Computed values

Mg14AlSn in P312, neutral Mg vacancy (next to 2 Al and 10 Mg), 48-atom cell | BEEF-vdW | density of states within about 0.4 eV of the Fermi energy 0.446 states/eV per atom
In7N3P3As in Cm, Zn substituting for In (site 3 of 7), 1 in 14 | r2SCAN+SOC | density of states within about 0.4 eV of the Fermi energy 0.122 states/eV per atom
MoPt3Ni3 in P63/m | r2SCAN | density of states within about 0.4 eV of the Fermi energy 0.929 states/eV per atom
Nb3S4 in P63/m, C substituting for S (4-fold site), 6.25% C | r2SCAN+SOC | density of states within about 0.4 eV of the Fermi energy 0.326 states/eV per atom
GdRu2Si2 in I4/mmm | LDA+U | density of states within about 0.4 eV of the Fermi energy 0.510 states/eV per atom | spin polarization near the Fermi level -2.56 % | largest single-site spin moment (m_max) 6.924 μB; vs experiment: ordered moment 6.98 μB (for Gd, at 5 K, by neutron diffraction, on a powder)
Ti2S3 in R-3, tin dopant on a titanium site (site 2 of 3), sublattice concentration 1/12 | BLYP | density of states within about 0.4 eV of the Fermi energy 0.641 states/eV per atom
AuCu4Ag2In2 in C2/m | r2SCAN+SOC | density of states within about 0.4 eV of the Fermi energy 0.260 states/eV per atom
MgNi6P4 in P-6m2 | HSE06 | density of states within about 0.4 eV of the Fermi energy 0.319 states/eV per atom
Cd2YAg in Imm2 | r2SCAN+SOC | density of states within about 0.4 eV of the Fermi energy 0.400 states/eV per atom
WC-type TaN | HSE06 | density of states within about 0.4 eV of the Fermi energy 0.025 states/eV per atom
Ba2CuO3 in Immm, Y substituting for Ba, 1 in 10 | HSE06 (remark: doubtful: the average over energy may be far from the value at the Fermi level itself, and can even change the other way) | density of states within about 0.4 eV of the Fermi energy 0.060 states/eV per atom
Ni9Ge2As in P4/mmm, neutral arsenic vacancy, cell size N_atoms = 48 | HSE06 | density of states within about 0.4 eV of the Fermi energy 0.499 states/eV per atom
Mg14NiSn in Amm2 | AM05 | density of states within about 0.4 eV of the Fermi energy 0.407 states/eV per atom
SrCu2O3 in Cmmm, selenium dopant on an oxygen site (6-fold site), sublattice concentration 1/18 | r2SCAN | density of states within about 0.4 eV of the Fermi energy 0.301 states/eV per atom
Ti3Sn in Pm-3m, lutetium dopant on a titanium site, sublattice concentration 1/24 | PBEsol | density of states within about 0.4 eV of the Fermi energy 1.427 states/eV per atom
RuCo2Ni2RhAl6 in Pmm2 | BLYP | density of states within about 0.4 eV of the Fermi energy 0.404 states/eV per atom | spin polarization near the Fermi level 0.73 % | largest single-site spin moment (m_max) 0.487 μB
SnZnTe2 in Pmmn | rev-vdW-DF2 (remark: doubtful) | density of states within about 0.4 eV of the Fermi energy 0.138 states/eV per atom
Hf5Si4 in P-31m, neutral silicon vacancy (8-fold site), cell size N_atoms = 54 | HSE12s | density of states within about 0.4 eV of the Fermi energy 0.373 states/eV per atom
Hf4NiAl in P4/mcc | LDA | density of states within about 0.4 eV of the Fermi energy 1.236 states/eV per atom
Sr2IrGa2 in C2/m, neutral Ga vacancy (9-fold site), 30-atom cell | r2SCAN+SOC | density of states within about 0.4 eV of the Fermi energy 0.636 states/eV per atom
MgPd7As2Te2 in I4/mmm, neutral arsenic-on-palladium antisite defect (12-fold site), cell size N_atoms = 24 | PBEsol | density of states within about 0.4 eV of the Fermi energy 0.390 states/eV per atom
B2 CoFe, cadmium dopant on an iron site, sublattice concentration 1/16 | rVV10 | density of states within about 0.4 eV of the Fermi energy 0.809 states/eV per atom | spin polarization near the Fermi level -60.59 % | total spin moment per cell 68.02 μB | largest single-site spin moment (m_max) 2.768 μB
Na16Ba6N in Im-3m, neutral barium vacancy, cell size N_atoms = 46 | r2SCAN | density of states within about 0.4 eV of the Fermi energy 0.701 states/eV per atom
MnAl12 in Im-3, thallium dopant on an aluminum site, 8.33% Tl substitution | SCAN | density of states within about 0.4 eV of the Fermi energy 0.292 states/eV per atom
Mo10Si5P in C2 | WC | density of states within about 0.4 eV of the Fermi energy 0.723 states/eV per atom
Mn5Ir in P-62m | HSE03 | density of states within about 0.4 eV of the Fermi energy 0.934 states/eV per atom
Y2PtNi3Si4 in P-4m2 | PBEsol | density of states within about 0.4 eV of the Fermi energy 0.465 states/eV per atom
Hf4Zr3Ti in Pmn21 | r2SCAN | density of states within about 0.4 eV of the Fermi energy 0.954 states/eV per atom
Ba2CdReO6 in Fm-3m, strontium dopant on a barium site, sublattice concentration 1/8 | GAM | density of states within about 0.4 eV of the Fermi energy 0.390 states/eV per atom | spin polarization near the Fermi level 75.79 % | total spin moment per cell 3.999 μB | largest single-site spin moment (m_max) 0.749 μB
HfTa2Cr8Al in P3m1, zirconium dopant on a tantalum site (next to 12 Cr, 3 Hf and 1 Ta), sublattice concentration 1/6 | PBEsol | density of states within about 0.4 eV of the Fermi energy 0.809 states/eV per atom
Sr3RuFe2O9 in P-3m1, cobalt dopant on an iron site, sublattice concentration 1/6 | r2SCAN+rVV10 | density of states within about 0.4 eV of the Fermi energy 0.166 states/eV per atom | spin polarization near the Fermi level 8.43 % | total spin moment per cell 30.97 μB | largest single-site spin moment (m_max) 3.548 μB
Ge4Si5C3 in P3m1, neutral Ge-on-C antisite (site 2 of 3), 36-atom cell | r2SCAN | density of states within about 0.4 eV of the Fermi energy 0.141 states/eV per atom